Simulation summary

With PBE, we obtain for a nickel atom occupying a vanadium lattice site (Ni(V)) in MoHfV2O8 (Cmmm, no. 65) (1 in 4) a lattice parameter along the a axis of 6.604 angstrom, a unit-cell edge length b of 6.620 angstrom, a lattice constant c of 6.081 angstrom, an avg. dopant–NN distance (6 neighbors) of 2.070 angstrom and an atomic volume change ΔΩ/Ω0 of -0.196 %.
Calculations on an antimony atom occupying a germanium lattice site (Sb(Ge)) (site 2 of 2) in ZrHfGe2O8 (I-4, no. 82) (1 in 4) with PBEsol yield a lattice parameter along the a axis of 4.945 angstrom, a lattice constant c of 10.50 angstrom, an avg. dopant–NN distance (4 neighbors) of 2.008 angstrom and an atomic volume change ΔΩ/Ω0 of 3.835 %.
Calculations on a gold atom occupying a copper lattice site (Au(Cu)) in AgCu3Mg2 (R-3m, no. 166) (8.33% Au) with LDA yield a lattice parameter along the a axis of 4.937 angstrom, a lattice constant c of 12.78 angstrom, an avg. dopant–NN distance (6 neighbors) of 2.600 angstrom and an atomic volume change ΔΩ/Ω0 of 2.037 %.
With PBE, we obtain for an aluminum atom occupying a germanium lattice site (Al(Ge)) (site 2 of 2) in Ge3Si7 (Cm, no. 8) (1 in 9) a lattice parameter along the a axis of 6.780 angstrom, a unit-cell edge length b of 19.66 angstrom, a lattice constant c of 3.918 angstrom, an avg. dopant–NN distance (4 neighbors) of 2.442 angstrom and an atomic volume change ΔΩ/Ω0 of 0.444 %.
With PBE+D3(BJ), we obtain for a bismuth atom occupying a tellurium lattice site (Bi(Te)) in HfWS2Te2 (P-6m2, no. 187) (1 in 8) a lattice parameter along the a axis of 3.269 angstrom, a lattice constant c of 13.91 angstrom, an avg. dopant–NN distance (12 neighbors) of 3.303 angstrom and an atomic volume change ΔΩ/Ω0 of 0.844 %.
With PBEsol, we obtain for Ta2Nb2C3 (Cm) a lattice parameter along the a axis of 5.387 angstrom, a unit-cell edge length b of 3.110 angstrom, a lattice constant c of 10.33 angstrom, a density of 11.38 g/cm³, an average nearest-neighbor distance ⟨dNN⟩ of 2.182 angstrom and a mean interatomic distance between niobium and its 3 nearest neighbouring atoms of 2.183 angstrom.
With PBEsol, we obtain for a lead atom occupying a tin lattice site (Pb(Sn)) in Sn2CoMn (Fm-3m, no. 225) (25% Pb) (remark: not the ground state) a lattice parameter along the a axis of 6.449 angstrom and an avg. dopant–NN distance (8 neighbors) of 2.900 angstrom.
With r²SCAN, we obtain for a sheet of InGaSSe a lattice parameter along the a axis of 3.821 angstrom and a thickness between the outermost atoms of 4.965 angstrom.
With PBEsol, we obtain for a two-dimensional structure of Ga6TeSe5 a lattice parameter along the a axis of 6.584 angstrom and a thickness between the outermost atoms of 4.980 angstrom.
Calculations on InGaAl2N4 (Pm) with PBE yield a lattice parameter along the a axis of 5.266 angstrom, a unit-cell edge length b of 3.246 angstrom, a lattice constant c of 5.687 angstrom, a density of 5.032 g/cm³, an average nearest-neighbor distance ⟨dNN⟩ of 1.936 angstrom and a cell angle beta (conventional cell) of 90.18 degrees.
With PBEsol, we obtain for a chlorine atom occupying a nitrogen lattice site (Cl(N)) in Zr2CN (R-3m, no. 166) (1 in 7) a lattice parameter along the a axis of 3.295 angstrom, a lattice constant c of 16.17 angstrom, an avg. dopant–NN distance (6 neighbors) of 2.516 angstrom and an atomic volume change ΔΩ/Ω0 of 3.167 %.
Calculations on HfCo2Si2 (I4/mmm, no. 139) with PBEsol yield a lattice parameter along the a axis of 3.689 angstrom, a lattice constant c of 9.532 angstrom, a density of 9.023 g/cm³, an average nearest-neighbor distance ⟨dNN⟩ of 2.342 angstrom and a mean interatomic distance between hafnium and its 16 nearest neighbouring atoms of 2.934 angstrom.
With PBE+D3(BJ), we obtain for a sulfur atom occupying a selenium lattice site (S(Se)) in β-indium monoselenide (1 in 16) a lattice parameter along the a axis of 4.008 angstrom, a lattice constant c of 16.79 angstrom, an avg. dopant–NN distance (3 neighbors) of 2.551 angstrom and an atomic volume change ΔΩ/Ω0 of -0.650 %.
With r²SCAN, we obtain for an indium atom occupying a hafnium lattice site (In(Hf)) in TiZr2HfO8 (I-4, no. 82) (1 in 4) a lattice parameter along the a axis of 5.043 angstrom, a lattice constant c of 10.47 angstrom, an avg. dopant–NN distance (4 neighbors) of 2.097 angstrom and an atomic volume change ΔΩ/Ω0 of 0.679 %.
In the lab, BaSnO3 (Pm-3m) shows a = 4.116 Å (cubic). Calculations on perovskite barium stannate with r²SCAN yield a lattice parameter along the a axis of 4.136 angstrom.
When LiZn (Fd-3m) is measured, a = 6.221 Å. With PBE, we obtain for NaTl-type LiZn (Fd-3m) a lattice parameter along the a axis of 6.164 angstrom.